DFT results

crystal  space group  system  method  remark  result  experiment
Cr3Si-type Nb3Si  -  -  HSE12  -  computed bandgap energy 0.00 eV  band gap = 0 eV (A15, a metal, no gap)
monoclinic nickel tantalum germanide (NiTa2Ge2)  C2/m  -  AM05  doubtful: it includes the strain energy of another functional's geometry  E_f -0.35 eV/atom  -
trigonal sodium lithium rhodium hydride (Na2LiRhH6)  P-3m1  -  PBEsol  -  elastic stiffness coefficient c33 67.78 GPa; elastic stiffness coefficient c44 5.84 GPa; νH 0.215; longitudinal sound speed in the polycrystalline material 4.054 km/s; polycrystalline transverse sound velocity 2.444 km/s; elastic Debye temperature θD 357.6 K  -
Sc5In4Ge  P4/mmm  -  PBEsol  -  density of states within about 0.2 eV of the Fermi energy 1.068 states/eV per atom  -
Y5ScIn2O2  Amm2  -  SOGGA  -  density of states within about 0.2 eV of the Fermi energy 0.755 states/eV per atom  -
litharge (PbO)  -  -  MN15  -  computed minimum vertical band gap 4.932 eV  smallest direct gap = 2.84 eV (300 K, optical absorption)
triclinic intermetallic Mn5FePt2Ni8  P-1  (001)-plane biaxial strain: -3%  PBEsol  doubtful  V/N 11.2 Å³/atom  -
rhombohedral titanium gallium vanadium selenide (Ti3GaVSe8)  R3m  -  PET-OMat-S (machine-learned potential)  -  softest optical mode frequency at q = 0 (negative if unstable) 83.09 cm^-1  -
cubic intermetallic TiRuRhAl  F-43m  (110)-plane biaxial strain: +2.4%  PBEsol  -  computed bandgap energy 0.00 eV  -
rhombohedral ordered In0.25Ga0.75As0.75Sb0.25  R3m  -  PBEsol  -  E_f -0.17 eV/atom  -
cubic intermetallic PuGa3  Pm-3m  -  PET-OMat-S (machine-learned potential)  -  E_f -0.42 eV/atom  -
cubic intermetallic RhLi7  Fm-3m  -  MACE-MPA-0 (machine-learned potential)  -  V/N 15.8 Å³/atom  -